When cubic Rh2ZrIn (#225) (without spin polarization) is calculated with r²SCAN, the calculated band gap is 0.00 eV.

When Ruddlesden–Popper cesium tetrachlorocadmate (#139) is calculated with GGA-PBE, the calculated band gap is 3.16 eV. When Cs2CdCl4 (Ruddlesden-Popper n=1, I4/mmm) is measured, the optical gap is 4.91 eV (nanostructure, 11 nm, diffuse reflectance UV-vis).

We ran HSE06 on RbI (I4/m) and found that its calculated band gap is 4.67 eV. Measurements on RbI (rocksalt, Fm-3m) find a band gap of 6.1 eV.

When triclinic NbI3Br2 (#2) is calculated with r2SCAN+rVV10, the calculated band gap is 1.04 eV.

We ran HSE06 on BaAg2SiSe4 (I-42m) and found that its calculated band gap is 1.20 eV. Experiment gives it a band gap of 1.83 eV (tetragonal).

When trigonal TiTa2V6 (#164) is calculated with GGA-PBE, the calculated band gap is 0.00 eV.

When orthorhombic CsCaAcTe3 (#63) is calculated with HSE06, the calculated band gap is 2.60 eV.

When tetragonal Th2N2Te (#139) is calculated with HSE06, the calculated band gap is 2.37 eV.

We ran HSE06 on tetragonal Li5OCl3 (#123) and found that its calculated band gap is 6.50 eV.

When hexagonal MgInCl3 (#194) is calculated with HSEsol, the calculated band gap is 4.52 eV.

When brannerite-type CuV2O6 (C2/m) is calculated with r2SCAN+U+rVV10, the calculated band gap is 1.21 eV.

We ran HSE06 on cubic lithium polonide (Li2Po) (#225) and found that its calculated band gap is 2.69 eV.

We ran HSE06 on rhombohedral Li3Mg5SnBi3 (#160) and found that its calculated band gap is 0.90 eV.

When Li6AcSb3 (R-3m) (start: r²SCAN) is calculated with GW (G0W0 from r2SCAN), the calculated band gap is 0.97 eV.

We ran HSE06 on orthorhombic RbZn2P3 (#44) and found that its calculated band gap is 0.00 eV.

When NaTaO3 (R-3) is calculated with HSE06, the calculated band gap is 6.34 eV. When NaTaO3 (perovskite) is measured, the band gap is 4.0 eV (undoped photocatalyst).

When PbBeO3 (R-3c) is calculated with HSE06, the calculated band gap is 1.97 eV.

When EuYClF4 (P4/nmm) is calculated with r²SCAN, the calculated band gap is 1.52 eV.

We ran GGA-PBE on tetragonal BaB2Se4 (#125) and found that its calculated band gap is 1.81 eV.

We ran r²SCAN on rhombohedral magnesium metastannate (MgSnO3) (#161) and found that its calculated band gap is 3.18 eV. As measured, MgSnO3 (phase not stated) has an optical gap of 3.38 eV (film, direct allowed, spray-deposited from 1:1 Mg:Sn solution, annealed at 500 C, Tauc plot).

We ran HSE06 on trigonal RaMg2As2 (#164) and found that its calculated band gap is 1.70 eV.

We ran HSE06 on hexagonal HgO (P3121) and found that its calculated band gap is 2.42 eV. In experiments on HgO (Pnma), the band gap is 2.2 eV (at an unstated temperature).

We ran HSE06 on rhombohedral AuGaO2 (#166) and found that its calculated band gap is 1.04 eV.

When monoclinic La2O(CN2)2 (#15) is calculated with r²SCAN, the calculated band gap is 3.08 eV.

When hexagonal LuRh6SbAs3 (#187) is calculated with r²SCAN, the calculated band gap is 0.00 eV.

When Ag2CdO2 (P41212) is calculated with HSE06, the calculated band gap is 1.08 eV.

When cubic Sc3SiN (#221) is calculated with r²SCAN, the calculated band gap is 0.00 eV.

We ran r²SCAN on SrTa2O6 (P4/mmm) and found that its calculated band gap is 2.66 eV. Experiment gives SrTa2O6 (orthorhombic, Pnma) a band gap of 4.4 eV.

We ran r²SCAN on tetragonal KNiO (#139) and found that its calculated band gap is 0.08 eV.

When triclinic NbMoO5 (#2) is calculated with HSE06, the calculated band gap is 1.61 eV.

When orthorhombic Rb2SiAs2 (#72) is calculated with GGA-PBE, the calculated band gap is 0.96 eV.

When rhombohedral Ca4Rh5Pt3 (#166) is calculated with GGA-PBE, the calculated band gap is 0.00 eV.